Al2SiO5 [Pnma], temperature: 300
functional: Boltzmann equation in PET-MAD, on a structure that the potential relaxed and DFT didn't
off-diagonal fraction κOD/κL at 300 K (phonon Boltzmann transport, MLFF): 4.40 %
4-phonon scattering normalised by total scattering for heat-transporting modes at 300 K (phonon Boltzmann equation, MLFF): 7.7 %
phonon mean free path at which the normalized cumulative κL reaches 0.5 (BTE with an MLFF, T = 300 K): 40.2 nm
MLIP lattice thermal conductivity in the a direction at 300 K from the phonon BTE: 13.15 W m⁻¹ K⁻¹
MLIP-BTE κl ∥ b at 300 K: 13.60 W m⁻¹ K⁻¹
c-axis phonon thermal conductivity κph at T = 300 K (Boltzmann transport equation, MLFF): 24.68 W m⁻¹ K⁻¹
lab value: thermal conductivity 9.1 W/(m K) (sillimanite, 293 K), thermal conductivity 9.11 W/(m K) (sillimanite, 298 K)

LaZnPO [R-3m], temperature: 300
functional: Boltzmann equation in PET-MAD, on a structure that the potential relaxed and DFT didn't
off-diagonal fraction κOD/κL at 300 K (phonon Boltzmann transport, MLFF): 1.83 %
4-phonon scattering normalised by total scattering for heat-transporting modes at 300 K (phonon Boltzmann equation, MLFF): 5.8 %
phonon mean free path at which the normalized cumulative κL reaches 0.5 (BTE with an MLFF, T = 300 K): 57.5 nm
MLIP lattice thermal conductivity in the a direction at 300 K from the phonon BTE: 9.83 W m⁻¹ K⁻¹
MLIP-BTE κl ∥ b at 300 K: 9.83 W m⁻¹ K⁻¹
c-axis phonon thermal conductivity κph at T = 300 K (Boltzmann transport equation, MLFF): 5.37 W m⁻¹ K⁻¹

thallium gallium telluride (TlGa5Te8) [P2], temperature: 300
functional: Boltzmann equation in PET-MAD, on a structure that the potential relaxed and DFT didn't
off-diagonal fraction κOD/κL at 300 K (phonon Boltzmann transport, MLFF): 20.78 %
4-phonon scattering normalised by total scattering for heat-transporting modes at 300 K (phonon Boltzmann equation, MLFF): 16.5 %
phonon mean free path at which the normalized cumulative κL reaches 0.5 (BTE with an MLFF, T = 300 K): 4.7 nm
MLIP lattice thermal conductivity in the a direction at 300 K from the phonon BTE: 0.81 W m⁻¹ K⁻¹
MLIP-BTE κl ∥ b at 300 K: 0.80 W m⁻¹ K⁻¹
c-axis phonon thermal conductivity κph at T = 300 K (Boltzmann transport equation, MLFF): 0.14 W m⁻¹ K⁻¹

yttrium pyrosilicate [P21/c], temperature: 300
functional: Boltzmann equation in PET-MAD, on a structure that the potential relaxed and DFT didn't
off-diagonal fraction κOD/κL at 300 K (phonon Boltzmann transport, MLFF): 6.13 %
4-phonon scattering normalised by total scattering for heat-transporting modes at 300 K (phonon Boltzmann equation, MLFF): 9.3 %
phonon mean free path at which the normalized cumulative κL reaches 0.5 (BTE with an MLFF, T = 300 K): 32.9 nm
MLIP lattice thermal conductivity in the a direction at 300 K from the phonon BTE: 6.45 W m⁻¹ K⁻¹
MLIP-BTE κl ∥ b at 300 K: 5.51 W m⁻¹ K⁻¹
c-axis phonon thermal conductivity κph at T = 300 K (Boltzmann transport equation, MLFF): 5.91 W m⁻¹ K⁻¹
lab value: Y2Si2O7 (C2/m): thermal conductivity 6.3 W/(m K) (polycrystal, 295 K, steady-state thermoreflectance), thermal conductivity 6.5 W/(m K) (polycrystal, 295 K, TDTR on single grains)

scandium tellurate [P42/mnm], temperature: 300
functional: Boltzmann equation in PET-MAD, on a structure that the potential relaxed and DFT didn't
off-diagonal fraction κOD/κL at 300 K (phonon Boltzmann transport, MLFF): 2.44 %
4-phonon scattering normalised by total scattering for heat-transporting modes at 300 K (phonon Boltzmann equation, MLFF): 3.8 %
phonon mean free path at which the normalized cumulative κL reaches 0.5 (BTE with an MLFF, T = 300 K): 55.2 nm
MLIP lattice thermal conductivity in the a direction at 300 K from the phonon BTE: 17.92 W m⁻¹ K⁻¹
MLIP-BTE κl ∥ b at 300 K: 17.92 W m⁻¹ K⁻¹
c-axis phonon thermal conductivity κph at T = 300 K (Boltzmann transport equation, MLFF): 17.31 W m⁻¹ K⁻¹

Sn6Cu6Pb3Sr9Sb2Se32 [R3], temperature: 300
functional: Boltzmann equation in PET-MAD, on a structure that the potential relaxed and DFT didn't
off-diagonal fraction κOD/κL at 300 K (phonon Boltzmann transport, MLFF): 67.83 %
4-phonon scattering normalised by total scattering for heat-transporting modes at 300 K (phonon Boltzmann equation, MLFF): 12.1 %
phonon mean free path at which the normalized cumulative κL reaches 0.5 (BTE with an MLFF, T = 300 K): 17.1 nm
MLIP lattice thermal conductivity in the a direction at 300 K from the phonon BTE: 0.33 W m⁻¹ K⁻¹
MLIP-BTE κl ∥ b at 300 K: 0.33 W m⁻¹ K⁻¹
c-axis phonon thermal conductivity κph at T = 300 K (Boltzmann transport equation, MLFF): 0.34 W m⁻¹ K⁻¹

intermetallic TiAuGa [F-43m], temperature: 300
functional: Boltzmann equation in PET-MAD, on a structure that the potential relaxed and DFT didn't
off-diagonal fraction κOD/κL at 300 K (phonon Boltzmann transport, MLFF): 2.00 %
4-phonon scattering normalised by total scattering for heat-transporting modes at 300 K (phonon Boltzmann equation, MLFF): 8.0 %
phonon mean free path at which the normalized cumulative κL reaches 0.5 (BTE with an MLFF, T = 300 K): 157.6 nm
MLIP lattice thermal conductivity in the a direction at 300 K from the phonon BTE: 15.36 W m⁻¹ K⁻¹
MLIP-BTE κl ∥ b at 300 K: 15.36 W m⁻¹ K⁻¹
c-axis phonon thermal conductivity κph at T = 300 K (Boltzmann transport equation, MLFF): 15.36 W m⁻¹ K⁻¹

HgYBaLi5Sb4 [P3m1], temperature: 300
functional: Boltzmann equation in PET-MAD, on a structure that the potential relaxed and DFT didn't
off-diagonal fraction κOD/κL at 300 K (phonon Boltzmann transport, MLFF): 18.18 %
4-phonon scattering normalised by total scattering for heat-transporting modes at 300 K (phonon Boltzmann equation, MLFF): 13.0 %
phonon mean free path at which the normalized cumulative κL reaches 0.5 (BTE with an MLFF, T = 300 K): 16.5 nm
MLIP lattice thermal conductivity in the a direction at 300 K from the phonon BTE: 1.00 W m⁻¹ K⁻¹
MLIP-BTE κl ∥ b at 300 K: 1.00 W m⁻¹ K⁻¹
c-axis phonon thermal conductivity κph at T = 300 K (Boltzmann transport equation, MLFF): 0.57 W m⁻¹ K⁻¹